First-principles data

compound, space group, case, theory, "calculated direct gap E_g,dir [eV]", measured
YAlO3, -, "(11-20) film, about 8 Å thick (on the ordered crystal's own axes), with Se for the outermost O", GGA-PBEsol, 2.597, -
(100)-oriented GeHfO4 surface, Cmmm, 12.9 Å film, HSE06@PBE, 2.918, -
SSb2SeTe, R3m, "sheet, 2 layers", HSE06@PBE, 0.896, -
(001)-oriented BaCO3 surface, Pnma, 4.4 Å film, LDA, 3.683, -
GaInSe2, R3m, "sheet, 4 layers", HSE06@PBE, 1.190, -
Br2CuLi, P-4m2, "sheet, 1 layer", HSE06, 4.133, -
GeS2Sb2Te2, R3m, "sheet, 1 layer", LDA, 0.903, -
ScAlO3, R3c, -, GGA-PBEsol, 4.866, -
(0001)-oriented alpha-quartz-type BeF2 surface, -, 10.4 Å film, PBE0@PBE, 10.22, -
GeSiO4, P21/c, "(001) surface, 9.4 Å film", GGA-PBE, 2.642, -
(0001)-oriented layered hexagonal AlN surface, P63/mmc, 8.4 Å film, HSE06@PBE, 4.767, "AlN (F-43m): smallest direct gap = 5.93 eV (film, spectroscopic ellipsometry)"
MgO, F-43m, "(110) surface, 6.5 Å film", r2SCAN+D4, 3.651, "bulk MgO (rock-salt, Fm-3m): band gap = 7.8 eV (approximate)"
BiAsO4, I41/a, "(001) surface, 8.7 Å film", HSE06, 4.165, -
(11-20)-oriented wurtzite CdO surface, -, 5.5 Å film, HSE03, 1.869, bulk CdO (Fm-3m): smallest direct gap = 2.2 eV
cubic BAs, F-43m, "(110) surface, 8.5 Å film", GGA-PBE, 1.286, "bulk BAs (zinc blende, F-43m): smallest direct gap = 4.12 eV (300 K, spectroscopic ellipsometry)"
CdHg3MgS5, Imm2, -, PBE0, 1.978, -
Pb3S2Se, C2/m, "(100) surface, 12.9 Å film", PW91, 1.006, -
1T-Se2Sn, -, -, r2SCAN+rVV10, 1.202, smallest direct gap = 1.62 eV (optical measurement)
(11-20)-oriented As2GaIn4Sb3 surface, R3m, 9.0 Å film, GGA-PBE, 0.660, -
(11-20)-oriented Al2AsSb surface, R3m, 6.3 Å film, HSE06@PBE, 0.713, -
LaSO, Cmce, "(110) surface, 13.4 Å film", HSE06+D3(BJ), 2.769, -
O2Zr, -, "(100) film, about 8 Å thick, with Se for the outermost O", HSE06@PBE, 3.343, -
(10-10)-oriented wurtzite AlP surface, -, 13.5 Å film, HSE06, 2.690, bulk AlP (F-43m): smallest direct gap = 3.62 eV
(11-20)-oriented CdMgS2 surface, R3m, 8.1 Å film, HSEsol, 3.380, -